{"compound": "tetragonal Tl2PdIr2FeTi2", "space_group": "P-4m2", "method": "DFT (PBEsol)", "density [g/cm³]": 14.08, "mean distance to the nearest neighbour [Å]": 2.699, "lattice constant a [Å]": 4.136, "lattice constant c [Å]": 7.250, "mean distance from the Tl site to its 14 nearest neighbours [Å]": 2.925}
{"compound": "trigonal ordered In2.5Al0.5P2Bi", "space_group": "P3m1", "system": "same cell size and shape as In5AlP4Sb2", "method": "HSE06 hybrid DFT", "remark": "doubtful: the k-points may have missed a band edge, or a crossing of bands", "theoretical band gap [eV]": 0.16}
{"compound": "rhombohedral tetraaluminium tricarbide", "method": "DFT (PBEsol)", "hole mass (harmonic mean over directions) [m_e]": 0.727}
{"compound": "Ta6ZrRu", "space_group": "I4/mmm", "method": "PET-MAD-S 1.6 (machine-learned potential)", "bulk modulus [GPa]": 153}
{"compound": "rhombohedral GaVO3", "space_group": "R3c", "method": "RPA@r²SCAN", "energy of formation [eV per atom]": -2.26}
{"compound": "In2Al4Sb3As3", "space_group": "P3m1", "method": "DFT (PBEsol)", "volume [Å³ per atom]": 27.6}
{"compound": "rhombohedral NiCd6", "space_group": "R-3", "method": "HSE06 hybrid DFT", "remark": "without LO-TO splitting", "top optical phonon [cm⁻¹]": 147}
{"compound": "tetragonal ordered Sn0.75Ge0.25Te0.125Se0.875", "space_group": "I4/mmm", "method": "HSE06 hybrid DFT", "theoretical band gap [eV]": 0.00}
{"compound": "orthorhombic TiWSi2", "space_group": "Pmn21", "system": "biaxial ε_∥ = -1.2%, (010) plane", "method": "DFT (PBEsol)", "density of states within about 0.2 eV of the Fermi level [states/eV per atom]": 0.536, "energy relative to the unstrained cell [meV/atom]": 4.576, "mean in-plane stress, positive in tension [GPa]": -4.037}
{"compound": "hexagonal Li2BaSi", "space_group": "P63/mmc", "experiment": "Li2BaSi (Pmmn): volume 25.00 Å³/atom (diffraction)", "method": "r2SCAN meta-GGA", "volume [Å³ per atom]": 24.3}
{"compound": "B20 CrGe", "space_group": "P213", "method": "r2SCAN meta-GGA", "density of states within about 0.2 eV of the Fermi level [states/eV per atom]": 0.530, "spin polarisation near the Fermi level [%]": -41.87, "largest spin moment on one atom [μB]": 2.096}
{"compound": "monoclinic AlGa2Ni6", "space_group": "C2/m", "method": "r2SCAN meta-GGA", "mean distance from the Ni site to its 14 nearest neighbours [Å]": 2.633}
{"compound": "TiMo2", "space_group": "P63/mmc", "method": "PET-OMat-S (machine-learned potential)", "shear modulus (Hill average) [GPa]": 53.25, "Young's modulus (Hill average) [GPa]": 146.1, "elastic constant C11 [GPa]": 278.1, "elastic constant C12 [GPa]": 161.3, "elastic constant C13 [GPa]": 144.0, "elastic constant C33 [GPa]": 262.1}
{"compound": "orthorhombic In2Co", "space_group": "Fddd", "system": "2.5 GPa", "experiment": "In2Co (Fddd) at ambient pressure: volume 18.46 Å³/atom (diffraction)", "method": "HSE06 hybrid DFT", "volume [Å³ per atom]": 17.5}
{"compound": "orthorhombic Pt5Co", "space_group": "Cmmm", "method": "PET-OMat-S (machine-learned potential)", "volume [Å³ per atom]": 15.0}
{"compound": "orthorhombic ZnBa2O3", "space_group": "Immm", "method": "MGGAC", "remark": "doubtful", "hole mass (harmonic mean over directions) [m_e]": 1.704}
{"compound": "tetragonal SnAuCo2", "space_group": "P4/mmm", "system": "biaxial ε_∥ = -2%, (100) plane", "method": "PBEsol+SOC", "net moment [μB per atom]": 0.30}
{"compound": "monoclinic Y2SrSe4", "space_group": "P2/m", "method": "HSE06 hybrid DFT", "energy of formation [eV per atom]": -2.21}
{"compound": "C4O2Te4", "space_group": "P21/c", "method": "r²SCAN+D3(BJ)", "hole mass (harmonic mean over directions) [m_e]": 1.280}
{"compound": "Mn5Au7", "space_group": "C2/m", "method": "DFT (PBEsol)", "energy of formation [eV per atom]": 0.03}
{"compound": "orthorhombic HfNa2Cs2S4", "space_group": "C222", "method": "r²SCANh", "theoretical smallest direct gap [eV]": 4.292}
{"compound": "Rb2PbHfSe4", "space_group": "P1", "method": "r2SCAN meta-GGA", "density [g/cm³]": 5.949, "mean distance to the nearest neighbour [Å]": 2.889, "lattice constant a [Å]": 8.343, "lattice constant b [Å]": 9.230, "lattice constant c [Å]": 11.30}
{"compound": "cubic BiLi3O4", "space_group": "I-43m", "system": "same cell size and shape as Li3NbO4", "method": "DFT (PBEsol)", "bulk modulus [GPa]": 133}
{"compound": "cubic Ga2Ir", "space_group": "Fm-3m", "method": "PET-MAD-S 1.6 (machine-learned potential)", "energy of formation [eV per atom]": -0.42}
{"compound": "monoclinic MoW2ZrSi4", "space_group": "C2/m", "method": "DFT-LDA", "density of states within about 0.2 eV of the Fermi level [states/eV per atom]": 0.546}
{"compound": "CoBi2CrO6", "space_group": "P-1", "method": "PBE+U", "volume [Å³ per atom]": 12.5}
{"compound": "CrWN2", "space_group": "Pmm2", "system": "+1.6% biaxial strain in the (001) plane", "method": "r2SCAN meta-GGA", "density of states within about 0.2 eV of the Fermi level [states/eV per atom]": 0.672, "mean Fermi velocity [10⁵ m/s]": 3.185, "energy relative to the unstrained cell [meV/atom]": 12.28, "mean in-plane stress, positive in tension [GPa]": 13.05}
{"compound": "trigonal Hg5Be3S7Se", "space_group": "P3m1", "method": "SG4", "volume [Å³ per atom]": 21.2}
{"compound": "Pb2ScO3F", "space_group": "P4/nmm", "method": "HSE06 hybrid DFT", "theoretical band gap [eV]": 3.12}
{"compound": "tetragonal ordered La2Sn0.5Si0.5Ge2", "space_group": "P4/m", "method": "PET-OMat-S (machine-learned potential)", "energy of formation [eV per atom]": -0.72}
{"compound": "monoclinic HgCd5O6", "space_group": "C2/m", "system": "biaxial ε_∥ = -0.8%, (001) plane", "method": "r2SCAN meta-GGA", "reflectance at 589 nm [%]": 21.64, "refractive index at 589 nm": 2.647, "extinction coefficient at 589 nm": 0.460, "refractive index at 193 nm": 1.944, "extinction coefficient at 193 nm": 1.031}
{"compound": "tetragonal Nb5Si3 (pentaniobium trisilicide)", "space_group": "I4/mcm", "system": "+3% [100] uniaxial strain, lateral dimensions fixed", "method": "PET-OMAD-S (machine-learned potential)", "energy relative to the unstrained cell [meV/atom]": 13.98, "uniaxial stress, positive in tension [GPa]": 9.191}